DFT results

When Al9Sr5 in R-3m is calculated with DFT-r2SCAN, the net magnetization is 0.00 μB/atom.

In the lab, PdF2 (P42/mnm) shows a formation enthalpy of -495 kJ/mol (at 298 K, by solution calorimetry). We ran DFT-r2SCAN on palladium(II) fluoride in Cmmm and found that its formation enthalpy is -1.32 eV per atom.

We ran r2SCAN+rVV10 on Y2CBr2 in P3m1 and found that its net magnetization is 0.00 μB/atom.

We ran DFT-r2SCAN on AlCo4Fe2As in P4/mmm and found that its net magnetization is 1.50 μB/atom.

When aluminum metaborate in C2 is calculated with diffusion Monte Carlo on cohesion (with LDA's fixed nodes), the atomisation energy per atom calculated with diffusion QMC is 6.61 eV per atom.

We ran r2SCAN+rVV10 on stannous bromide in P-3m1 and found that its mean atomic volume is 33.8 Å^3/atom.

When AlZn2CuSe4 in I-42m is calculated with DFT-HSE06, the computed band gap is 2.25 eV.

We ran DFT-r2SCAN on BeCrB in Cmcm and found that its formation enthalpy is -0.23 eV per atom.

When Co3Tl8Cl14 in Ima2 is calculated with r2SCAN+U+rVV10, the net magnetization is 0.00 μB/atom.

We ran DFT-PBE on PbFCl-type calcium bromide fluoride and found that its mean atomic volume is 23.0 Å^3/atom.

When antifluorite dimagnesium carbide is calculated with DFT-r2SCAN, the net magnetization is 0.00 μB/atom.

Experiment gives CrO(OH) (Pmn21) a volume of 7.82 Å³/atom (diffraction). We ran r2SCAN+rVV10 on chromium oxide hydroxide in Pca2_1 and found that its mean atomic volume is 7.8 Å^3/atom.

In the lab, PrGa (Cmcm) shows a volume of 26.45 Å³/atom (diffraction). We ran DFT-r2SCAN on PrGa in Cmcm and found that its mean atomic volume is 27.0 Å^3/atom.

We ran r2SCAN+rVV10 on Tl5V2Cl9 in F222 and found that its mean atomic volume is 27.1 Å^3/atom.

We ran DFT-PBEsol on melanothallite (Cu2OCl2) and found that its frontier d bandwidth Wd is 1.44 eV, its maximum hopping amplitude t_max of the frontier d bands is 0.162 eV, its number of dimensions spanned by the strong hopping paths is 3 and its energy spread of the frontier d-orbital levels is 0.00 eV.

We ran DFT-r2SCAN on AuGd2Ge6 in C2/m and found that its ρ is 8.47 g/cm3, its energy relative to competing phases is 28 meV per atom, its atomisation energy per atom is 4.35 eV per atom and its total DOS at the Fermi energy is 0.28 per eV per atom.

When BeMnB2O6 in R-3 is calculated with r2SCAN+U (remark: the magnetic order is undecided), the net magnetization is 0.30 μB/atom.

When PtBaSi in P2_13 is calculated with r2SCAN+rVV10, the formation enthalpy is -1.07 eV per atom.

We ran r2SCAN+rVV10 on Ni5I2O12 in P1 and found that its mean atomic volume is 10.5 Å^3/atom.

We ran DFT-PBE on PtCs6Te2 in Fm-3m and found that its ρ is 4.58 g/cm3, its energy relative to competing phases is 124 meV per atom and its atomisation energy per atom is 2.21 eV per atom.

When Os2Cs2O9 in R-3m is calculated with DFT-r2SCAN, the formation enthalpy is -1.24 eV per atom.

When Ni4NbSb in F-43m is calculated with DFT-PBE, the formation enthalpy is -0.10 eV per atom.

We ran DFT-r2SCAN on FeMnB2 in P2_1/m and found that its mean atomic volume is 8.2 Å^3/atom.

In the lab, CaFeOSe (Cmc21) shows an ordered moment of 3.52 μB (for Fe, 5 K, powder neutron diffraction). When CaFeOSe in Pnma is calculated with DFT-r2SCAN, the largest atom-resolved magnetic moment is 3.03 Bohr magnetons, the net magnetization is 0.00 T and the ferromagnetic stabilization energy relative to the lowest competing magnetic order is -123 meV per magnetic atom.

When Ca2SrBr6 in C2/m is calculated with DFT-PBE, the ρ is 3.05 g/cm3, the energy relative to competing phases is 7 meV per atom and the atomisation energy per atom is 3.61 eV per atom.

When RuCrBaH6 in C2/c is calculated with DFT-r2SCAN, the net magnetization is 0.00 μB/atom.

When Pt5ScLu3 in P-62m is calculated with DFT-PBE, the ρ is 14.59 g/cm3, the energy relative to competing phases is 75 meV per atom, the atomisation energy per atom is 6.07 eV per atom and the total DOS at the Fermi energy is 0.51 per eV per atom.

In the lab, AgCsCl2 (Cmcm) shows an optical gap of 4.17 eV (powder, UV-vis spectrum). We ran DFT-HSE06 on orthorhombic AgCsCl2 and found that its computed band gap is 3.83 eV.

When V2NbNaO8 in P2_1/m is calculated with r2SCAN+rVV10, the net magnetization is 0.00 μB/atom.

We ran DFT-HSE06 on Ba2Cu2Cd2S5 in C2/m and found that its mean atomic volume is 23.4 Å^3/atom.

When BeZrSi2 in P4/nmm is calculated with DFT-PBE, the shear modulus is 94 GPa and the Young's modulus is 226 GPa.

We ran DFT-r2SCAN on gamma-silver tungsten oxide and found that its net magnetization is 0.00 μB/atom.